Calculated properties

| Compound | Symmetry | System | measured | Theory | Remark | Result |
|---|---|---|---|---|---|---|
| monoclinic PtTaAs2Br2 | Pm, no. 6 | - | - | DFT-LDA | - | calculated band gap 0.00 eV |
| cubic Zn4Li4AsP3 | P-43m, no. 215 | As-site Sn, on 1 of 4 sublattice sites | - | PBE+D3(BJ) | doubtful: it includes the strain energy of another functional's geometry | ΔE_sub 2.05 eV |
| tetragonal NiFe4 | I4/mmm, no. 139 | (001) slab, film 14.2 angstroms in thickness | - | DFT (PBE) | - | net spin moment 2.29 Bohr magnetons per atom |
| tetragonal HgPdCs2I6 | I4/mmm, no. 139 | - | - | DFT (PBE) | - | formation energy per atom -0.92 eV per atom |
| Ta2AsP | P-6m2 | (11-20) surface, 6.6 Å film | - | DFT (PBEsol) | - | electron work function 4.48 eV |
| SnSi3Ge4 | P-43m | neutral Sn-on-Si antisite, 32-atom cell, from the pure elements | - | r2SCAN meta-GGA | - | E_form 0.11 eV |
| monoclinic GeSi2 | Cm, no. 8 | - | - | PBE0 | - | calculated widest band gap in the vicinity of the Fermi level 1.807 eV; calculated energy separation between the highest filled and lowest empty states 1.807 eV |
| trigonal PtCs2C2 | P-3m1, no. 164 | (11-20) slab, film 11.5 angstroms in thickness | - | PBE0@PBE | - | ionization potential 2.98 eV |
| trigonal TiSiC2 | P3m1, no. 156 | C-site As (site 6 of 6), on 1 of 18 sublattice sites | - | DFT (PBEsol) | - | ΔE_sub 1.02 eV |
| monoclinic GaIn3Te2Se2 | C2, no. 5 | (100) slab, film 12.2 angstroms in thickness | - | DFT (PBEsol) | doubtful: the cells may differ in a second way, such as a distortion that only some of them made, so their differences needn't come from the stated change | ionization potential 4.83 eV |
| zinc-blende InAs | F-43m | - | volume = 27.79 Å³/atom (diffraction) | PBE+D3(BJ) | - | average volume per atom 28.7 Å³ per atom |
| monoclinic ordered InSe0.25S0.75 | Pm, no. 6 | S-site Bi (site 1 of 3), on 1 of 12 sublattice sites | - | PBE+D4 | doubtful: it includes the strain energy of another functional's geometry | ΔE_sub 2.56 eV |
| orthorhombic Pt2Pd2GeSn | Pmmm, no. 47 | Pd-site In, with 25% indium | - | WC | - | density of states within about 0.4 eV of the Fermi energy 0.383 states/eV per atom |
| orthorhombic GaFe2N3 | Imm2, no. 44 | - | - | DFT (PBE) | - | unit-cell edge length a 3.101 angstrom; cell length b 9.441 angstrom; lattice constant c 4.213 angstrom; crystallographic density D_x 6.015 g/cc; average nearest-neighbor distance 1.857 angstrom; closest atom–atom distance 1.830 angstrom |
| TaNbN2 | Imm2 | Hf substituting for Ta, 1 in 9 | - | SCAN | doubtful: it includes the strain energy of another functional's geometry | ΔE_sub -0.53 eV |
| monoclinic InBi2SbS2Te4 | Pm, no. 6 | - | - | HSE06@PBE | - | calculated band gap 0.70 eV |